rhombohedral MgHfO3 (magnesium hafnate) in R-3, no. 148, temperature: 300
functional: r2SCAN
c-axis lattice thermal conductivity at 300 K from the Boltzmann transport equation with r2SCAN: 9.53 W/mK

MgSnAsP in Cc, temperature: 300
functional: r2SCAN
c-axis lattice thermal conductivity at 300 K from the Boltzmann transport equation with r2SCAN: 15.06 W/mK

orthorhombic MgAl2GeN4 in Pmn21, no. 31, temperature: 300
functional: r2SCAN
c-axis lattice thermal conductivity at 300 K from the Boltzmann transport equation with r2SCAN: 91.12 W/mK

tetragonal ZnIn2GeN4 in I-42m, no. 121
functional: r2SCAN
c-axis lattice thermal conductivity at 300 K from the Boltzmann transport equation with r2SCAN: 38.95 W/mK

alpha-silicon nitride in P31c, no. 159, temperature: 300, grain: 1
functional: r2SCAN
c-axis lattice thermal conductivity at 300 K from the Boltzmann transport equation with r2SCAN: 183.31 W/mK
experiment: thermal conductivity 59 W/(m K) (300 K)

trigonal BaCa2O3 in P-3m1, no. 164, temperature: 300, grain: 1
functional: r2SCAN
c-axis lattice thermal conductivity at 300 K from the Boltzmann transport equation with r2SCAN: 3.24 W/mK

defect chalcopyrite zinc gallium telluride, temperature: 300
functional: r2SCAN
c-axis lattice thermal conductivity at 300 K from the Boltzmann transport equation with r2SCAN: 6.19 W/mK

orthorhombic ZnAlAsS in Pmm2, no. 25, temperature: 300
functional: r2SCAN
c-axis lattice thermal conductivity at 300 K from the Boltzmann transport equation with r2SCAN: 11.94 W/mK